Simulation summary

As measured, unstrained ZnO (wurtzite, P63mc) has a band gap of 3.37 eV (bulk). With HISS, we obtain for rock-salt ZnO (uniaxially strained by -1.5% along [111]) a computed band gap of 3.83 eV.
Calculations on InSbTe4 (No. 12) with optB88-vdW yield a computed band gap of 0.00 eV.
When LiMgP (F-43m) is measured, the band gap is 2.3 eV (cubic MgAgAs type (C1b, half-Heusler), powder, 300 K, UV-Vis diffuse reflectance). Calculations on half-Heusler LiMgP with HSE06 yield a computed band gap of 2.17 eV.
With rVV10, we obtain for InGaTe3 (Cmc21) (remark: doubtful: the gap is so narrow that the bands may be crossed or inverted) a computed band gap of 0.05 eV.
With r²SCAN, we obtain for Pb2Sn2S3Se (R-3m) (-4.5% uniaxial strain along [0001], other dimensions held) a computed band gap of 0.00 eV.
With LDA, we obtain for YAgCuIn (No. 216) a computed band gap of 0.00 eV.
With WC, we obtain for AgZr3 (No. 187) a computed band gap of 0.00 eV.
With HSE06, we obtain for CaZn2GaSi (No. 107) (lattice fixed to that of SrZn2GaSi) a computed band gap of 0.00 eV.